Crystal & Space group & Case & experimental value & Method & Remark & Result \\
\hline
Al2InGaN4 & #38 & - & - & DFT (LDA) & - & ΔEf -1.01 eV atom⁻¹ \\
IrPd & P4/mmm & - & - & DFT-PBEsol & - & mean atomic volume 14.2 Å³ per atom \\
Sc2SbTe & #166 & - & - & DFT-PBEsol & - & θD from the mean sound velocity 295.6 K \\
EuLa2Ga3 & #123 & - & - & DFT-r2SCAN & - & aggregate shear-wave velocity VS 2.038 km s⁻¹; θD from the mean sound velocity 226.0 K \\
La3InS6 & #146 & - & - & DFT-HSE06 & - & calculated direct gap Eg,dir 2.950 eV \\
PbBi2S4 & R-3m & - & - & rVV10 & - & effective mass of electrons 0.21 m₀ \\
Mg2YCo2 & #139 & - & - & MACE-MPA-0 (machine-learned potential) & - & mean atomic volume 18.8 Å³ per atom \\
BeZn2S2Se & #119 & - & - & DFT-HSE06 & - & calculated direct gap Eg,dir 3.564 eV \\
L12 Pt3Cd & - & - & - & vdW-DF2 & doubtful & average Fermi velocity 3.507 10⁵ m/s \\
In2Al2PAs3 & #156 & biaxial ε∥ = +2.4%, (10-10) plane & - & DFT-HSE06 & - & lowest ω_opt(Γ) (< 0 if imaginary) 44.81 cm-1 \\
HfTaIn4 & P4/mmm & - & - & rev-vdW-DF2 & - & density of electronic states g(E) within roughly 0.2 eV on either side of the Fermi level 0.468 states/eV per atom; Hill shear modulus 35.27 GPa; polycrystalline Young's modulus (Hill) 93.13 GPa; elastic constant C11 111.1 GPa; elastic constant C12 87.70 GPa; elastic constant C13 48.66 GPa \\
Pb3CdS4 & R-3m & - & - & PET-MAD-S 1.6 (machine-learned potential) & - & lowest ω_opt(Γ) (< 0 if imaginary) 36.73 cm-1 \\
HfSi4C5 & #156 & - & - & RS-DDH & - & calculated band gap 1.78 eV \\
Sr2FeO2F2 & #139 & - & - & DFT-r2SCAN & - & magnetic moment 0.54 μ_B/atom \\
LaNbO4 & P2/c & - & LaNbO4 (C2/c): volume = 13.95 Å³/atom (diffraction) & MACE-MPA-0+D3(BJ) (machine-learned potential) & - & mean atomic volume 13.8 Å³ per atom \\
ScGaAl2N4 & #10 & - & - & SCAN & - & calculated direct gap Eg,dir 2.270 eV \\
K3RbBeSb2 & #160 & - & - & DFT-PBEsol & - & bulk modulus K 14 GPa \\
Be2Zn4S5Se & #156 & - & - & DFT-HSE06 & - & calculated band gap 3.11 eV \\
BaPbWO6 & #149 & - & - & DFT-HSE06 & - & calculated direct gap Eg,dir 2.687 eV \\
Mn3WB8 & Fmmm & - & - & r2SCAN+rVV10 & doubtful: the cell and its end members may not have kept one structure & mixing energy relative to MnB2 and WB2 in the P6/mmm structure -29.93 meV atom⁻¹ \\
K5H4F & #166 & - & - & r2SCAN+D3(BJ) & without LO-TO splitting & highest phonon wavenumber at q = 0 (without LO–TO splitting) 830 cm-1 \\
CdPb3S3Se & #160 & - & - & PET-MAD-S 1.6 (machine-learned potential) & - & lowest ω_opt(Γ) (< 0 if imaginary) 36.53 cm-1 \\
RuPd3 & Pm-3m & - & - & DFT-PBEsol & - & intrinsic resistivity at 300 K 7.7 uOhm cm \\
Zn7S4Te3 & #160 & - & - & DFT-HSE06 & - & effective mass of electrons 0.18 m₀ \\